Simulation summary

r²SCAN+rVV10 gives wurtzite CoO (P63mc) a mean atomic volume of 11 Å³ per atom. Experimentally, CoO (Fm-3m) has a volume of 9.65 Å³/atom (diffraction).

DFT-r2SCAN gives UPtAsH (P3m1) a mean atomic volume of 16 Å³ per atom.

r²SCANh predicts that LiLu2O4Rb (R-3m) has a mean atomic volume of 14 Å³ per atom.

DFT-HSE06 gives Al3N5TiZn (R3m) a mean atomic volume of 10 Å³ per atom.

HSEsol gives Ba2HfO6Sn (Fm-3m) a mean atomic volume of 14 Å³ per atom.

r²SCAN+rVV10 gives rock-salt RbBr (Fm-3m) a mean atomic volume of 40 Å³ per atom. Measurements on it find a volume of 40.65 Å³/atom (diffraction).

DFT-PBE predicts that vacancy-ordered double perovskite cesium hafnium iodide has a mean atomic volume of 48 Å³ per atom. In the lab, it shows a volume of 43.46 Å³/atom (diffraction).

DFT-PBE predicts that GeLi3 (R-3m) has a mean atomic volume of 15 Å³ per atom.